Calculated properties

In4GaAs3Sb2 (Cm), -1.6% biaxial strain in the (010) plane by GGA-PBEsol -> cell volume per atom 28.8 A^3/atom
InAl3P2As2 (P3m1), on the lattice of GaAl3P2As2 by GGA-PBEsol (remark: doubtful) -> static εr 11.6
titanium(IV) oxide (Fd-3m), at 4.5 GPa by GW (G₀W₀@PBE) -> computed VBM–CBM gap 5.75 eV [observed: TiO2 (phase not stated) at ambient pressure: band gap = 3.0 eV (298 K)]
CPb3 (P-4m2), +2% biaxial strain in the (001) plane by GGA-PBEsol -> a 3.634 angstrom, c-axis lattice parameter 8.338 angstrom, crystal density 9.556 g/cm³, mean nearest-neighbour distance 2.544 angstrom, shortest bond length from C to its first coordination sphere 2.282 angstrom, maximum first-shell C–neighbour separation r_max 2.282 angstrom
bct elemental tin (I4/mmm) by r2SCAN+rVV10 -> cell volume per atom 26.4 A^3/atom [observed: volume = 29.51 Å³/atom (diffraction)]
BiNbO6Sn2 (Amm2) by MACE-MPA-0 (machine-learned potential) -> E_form -1.79 eV per atom
Si2Sn2Sr (P-3m1) by GGA-PBEsol (remark: doubtful) -> average DOS within approximately ±0.2 eV of the Fermi level 0.270 states/eV per atom
Ag3LiO2 (Pn-3m) by DFT-LDA -> average DOS within approximately ±0.4 eV of the Fermi level 0.530 states/eV per atom
MgZnSe2 (R3m), +3% uniaxial strain along [0001] by HSE06@PBE -> computed VBM–CBM gap 2.52 eV
ordered Zr0.5Hf0.5O2 (C2/m) by GGA-PBEsol -> average Hf-site bond length (6 nearest neighbors) 2.082 angstrom
InGaSb2 (P3m1), at 4.5 GPa by PET-OMAD-S (machine-learned potential) -> cell volume per atom 29.0 A^3/atom
L10 NiFe (P4/mmm), -2.4% biaxial strain in the (001) plane by GGA-PBEsol -> average DOS within approximately ±0.2 eV of the Fermi level 0.665 states/eV per atom, mean magnitude of the group velocity on the Fermi surface 4.495 10⁵ m/s, spin polarization around the Fermi energy -20.87 %, largest single-site spin moment (m_max) 2.435 Bohr magnetons, elastic strain energy 13.22 meV/atom, direction-averaged in-plane stress σip (positive for tension) -7.879 GPa [observed: unstrained Fe0.5Ni0.5 (alloy, Fm-3m): ordered moment = 2.54 μB (single crystal, for Fe, 300 K, disordered, neutron scattering)]
O3-type NaO2Ru by GGA-PBE -> magnetic moment per atom 0.25 μB/atom
Al2GaInN4 (P3m1), +2% biaxial strain in the (11-20) plane by optB86b-vdW -> electron effective mass 0.21 m₀
In2GaAl2P5 (Cm), -3% biaxial strain in the (001) plane, other dimensions held by GGA-PBE -> hole effective mass mh* harmonically averaged over directions 0.269 m₀, elastic strain energy 23.23 meV/atom, direction-averaged in-plane stress σip (positive for tension) -5.728 GPa
CoFe3Te4 (P-4m2), +1.5% biaxial strain in the (001) plane by rev-vdW-DF2 -> average DOS within approximately ±0.2 eV of the Fermi level 0.793 states/eV per atom, spin polarization around the Fermi energy 8.46 %, largest single-site spin moment (m_max) 2.017 Bohr magnetons, elastic strain energy 2.967 meV/atom, direction-averaged in-plane stress σip (positive for tension) 1.560 GPa
Hg5S2Se2Te (R3m) by Stillinger-Weber (force field) -> C44 17.43 GPa
Cd6Gd2Si3 (P-62m) by PBE+U -> E_form -0.16 eV per atom
HfN8Si5 (I-4) by PET-OMat-S (machine-learned potential) -> C44 133.2 GPa, Poisson's ratio (Voigt–Reuss–Hill average) 0.370
CrSe3Th (Cmcm) by SevenNet-l3i5 (machine-learned potential) (remark: without LO-TO splitting) -> highest optical phonon frequency at Γ 206 cm⁻¹
AgAl2Ni (R3m) by PET-OMat-S (machine-learned potential) -> C44 42.11 GPa, Poisson's ratio (Voigt–Reuss–Hill average) 0.332, longitudinal sound speed in the polycrystalline material 5.061 km s⁻¹, transverse wave speed cT in a polycrystalline solid 2.537 km s⁻¹, Debye temperature from elastic wave velocities 343.4 K
O8SiTi3 (C2/m), on the lattice of Sn3SiO8 by optB88-vdW -> computed VBM–CBM gap 1.29 eV
ordered MoSe0.25Te1.75 (P3m1), +1.5% biaxial strain in the (0001) plane by DFT-LDA (remark: doubtful: the gap is so narrow that the bands may be crossed or inverted) -> computed VBM–CBM gap 0.14 eV
C15 TaV2 (Fd-3m), +2% uniaxial strain along [001] by r2SCAN meta-GGA -> crystal density 10.45 g/cm³, mean nearest-neighbour distance 2.637 angstrom, shortest bond length from Ta to its first coordination sphere 2.929 angstrom, maximum first-shell Ta–neighbour separation r_max 3.080 angstrom, average strain perpendicular to the loading direction -0.759 %